DFT results

hybrid DFT (HSE06) run on trigonal TiMn₂S₆ (titanium manganese sulfide) (space group P-3m1) finished: largest spin moment on one atom = 3.418 μB
LDA+U run on orthorhombic LiMgFeO₃ (lithium magnesium iron oxide) (space group Imm2), uniaxial strain ε = +0.75% along [001] finished: largest spin moment on one atom = 3.985 μB
WC run on cubic Ni₂SiO₄ (space group Fd-3m), uniaxial strain ε = -0.5% along [111] finished: largest spin moment on one atom = 1.559 μB [observed: unstrained Ni2SiO4 (Pnma): ordered moment 2.03 μB (for Ni, 2 K, neutron powder diffraction)]
DFT-PBEsol run on orthorhombic Sr₃NiN₃ (strontium nickel nitride) (space group Cmcm) (remark: doubtful: two programs disagree under PBEsol) finished: largest spin moment on one atom = 0.369 μB
WC run on tetragonal Sc-Co-In compound Sc₃CoIn₂ (space group P4/mmm), P = 10 GPa (remark: doubtful) finished: largest spin moment on one atom = 0.550 μB
DFT-PBEsol run on rhombohedral Ag₂Cr₃TaS₈ (silver chromium tantalum sulfide) (space group R-3m), 120-degree spin ordering finished: largest spin moment on one atom = 2.679 μB, energy relative to the parallel start = 27.18 meV per Cr atom, density of states within about 0.4 eV of the Fermi level = 0.219 states/eV per atom
optB86b-vdW run on orthorhombic Fe-Ir compound Fe₅Ir (space group Amm2), +0.75% shear deformation between [100] and [001] (remark: doubtful) finished: largest spin moment on one atom = 0.000 μB
rVV10+SOC run on RuF2I2 (space group Cmmm) (remark: not the ground state) finished: largest spin moment on one atom = 0.828 μB, largest orbital moment on one atom, in size = 0.083 μB